4H hexagonal elemental silver (0001), 7.3 Å slab by PBE (remark: doubtful: the k-mesh, or the interpolation on it, may be too coarse) → work function Φ 4.45 eV; vs lab value: Ag (phase not stated): work function 4.5 eV (approximate value, before Cs deposition)
orthorhombic IrNiSi$_2$ (100) in Pmn2$_1$, #31, 12.2 Å slab by PBE → work function Φ 4.85 eV
3R-niobium disulphide, 2D form, 1 monolayer by r2SCAN → work function Φ 6.18 eV
rhombohedral antimony (11$\bar{2}$0), 19.5 Å slab by PW91 → work function Φ 4.41 eV; vs lab value: Sb (A7, R-3m): work function 4.56 eV (photoelectric)
TaMoSe2S2, sheet by LDA (remark: doubtful) → work function Φ 5.82 eV
face-centered cubic rhodium metal (111), 4.4 Å slab by PBEsol → work function Φ 5.31 eV; vs lab value: work function 5.46 eV (single crystal, (111) face, recommended value from a review of measurements)
orthorhombic NbMoPd$_2$Si$_2$ (100) in Pmn2$_1$, #31, 7.4 Å slab by vdW-DF-C09 → work function Φ 4.38 eV
Pt3Au2Cu, (100) film, about 9 Å thick (on the ordered crystal's own axes), with In for the outermost Au by r2SCAN → work function Φ 4.61 eV